## A-site-ordered spinel Cr$_4$FeLiO$_8$
r2SCAN+U results
formation enthalpy: -2.29 eV per atom

## tetragonal strontium palladium arsenide (Sr$_2$Pd$_4$As$_3$) (I$\bar{4}$m2, tetragonal)
r²SCAN results
formation enthalpy: -0.89 eV per atom

## Zr2TaTe6 (C2/m)
r²SCAN results
formation enthalpy: -0.82 eV per atom

## monoclinic rhodium boride (Rh$_5$B$_2$) (C2/c, monoclinic)
r²SCAN results
formation enthalpy: -0.23 eV per atom

## monoclinic InSbS$_4$ (P2/m, monoclinic)
HSEsol results
formation enthalpy: -0.34 eV per atom

## cubic cobalt manganese telluride (CoMnTe) (F$\bar{4}$3m, cubic)
r²SCAN results
formation enthalpy: -0.15 eV per atom

## hexagonal lithium arsenide (Li$_3$As) (P6$_3$/mmc, hexagonal)
HSE06 results
formation enthalpy: -0.80 eV per atom
experiment: formation enthalpy = -340 kJ/mol

## NaMgPS4 (I-4)
HSEsol results
formation enthalpy: -0.91 eV per atom

## rhombohedral calcium manganese oxide (CaMnO$_3$) (R$\bar{3}$, rhombohedral)
r2SCAN+U results
formation enthalpy: -2.50 eV per atom
experiment: CaMnO3 (Pnma): formation enthalpy = -1238 kJ/mol (powder)

## Li3Pd2Ga3 (R3m)
r²SCAN results
formation enthalpy: -0.56 eV per atom

## Ba3Al3N5 (C2/c)
r²SCAN results
formation enthalpy: -1.20 eV per atom

## rhombohedral scandium zinc sulfide (Sc$_2$ZnS) (R$\bar{3}$m, rhombohedral)
r²SCAN results
formation enthalpy: -1.18 eV per atom

## KNbOI4 (C2)
HSE06 results
formation enthalpy: -1.27 eV per atom

## orthorhombic strontium gallium phosphide (SrGaP) (Cmcm, orthorhombic)
r²SCAN results
formation enthalpy: -0.90 eV per atom

## cubic zirconium aluminum nitride (Zr$_3$Al$_2$N) (P4$_1$32, cubic)
r²SCAN results
formation enthalpy: -0.97 eV per atom

## Zn3(AsO4)2 (P21/c)
r2SCAN+rVV10 results
formation enthalpy: -1.57 eV per atom

## tetragonal samarium ruthenium germanide (SmRuGe) (P4/nmm, tetragonal)
r²SCAN results
formation enthalpy: -0.75 eV per atom

## ZnGeO3 (Pnma)
HSE06 results
formation enthalpy: -1.55 eV per atom

## orthorhombic erbium aluminum sulfide (Er$_2$AlS) (Cmcm, orthorhombic)
HSE06 results
formation enthalpy: -1.32 eV per atom

## tetragonal niobium nitride (Nb$_5$N$_4$) (I4/m, tetragonal)
r²SCAN results
formation enthalpy: -1.13 eV per atom

## monoclinic In$_2$Te$_2$S (Cc, monoclinic)
r2SCAN+rVV10 results
formation enthalpy: -0.50 eV per atom

## tetragonal hafnium tungsten nitride (Hf$_4$WN$_4$) (I4/m, tetragonal)
r²SCAN results
formation enthalpy: -1.51 eV per atom

## monoclinic NiMgSi$_2$O$_6$ (C2/c, monoclinic)
r2SCAN+U results
formation enthalpy: -2.76 eV per atom

## Mo3S3Br (R-3)
r2SCAN+rVV10 results
formation enthalpy: -0.81 eV per atom

## orthorhombic Pr$_3$O$_4$Br (Cmcm, orthorhombic)
r2SCAN+rVV10 results
formation enthalpy: -3.44 eV per atom

## trigonal magnesium vanadium oxide (Mg$_4$V$_2$O$_9$) (P$\bar{3}$c1, trigonal)
r2SCAN+U results
formation enthalpy: -2.74 eV per atom

## tetragonal magnesium zinc telluride (MgZn$_3$Te$_4$) (I$\bar{4}$2m, tetragonal)
HSE06 results
formation enthalpy: -0.71 eV per atom

## rhombohedral Pd$_4$As$_3$Se$_5$ (R3, rhombohedral)
r2SCAN+rVV10 results
formation enthalpy: -0.37 eV per atom

## MnCo3Si4 (R3)
r²SCAN results
formation enthalpy: -0.41 eV per atom

## CdSnSbAs (Cc)
r2SCAN+rVV10 results
formation enthalpy: -0.11 eV per atom

## wurtzite CdS
r²SCAN results
formation enthalpy: -0.81 eV per atom
experiment: formation enthalpy = -34.5 kcal/mol (α, wurtzite, 298 K)

## Sr2Au3As (Fmmm)
r²SCAN results
formation enthalpy: -0.90 eV per atom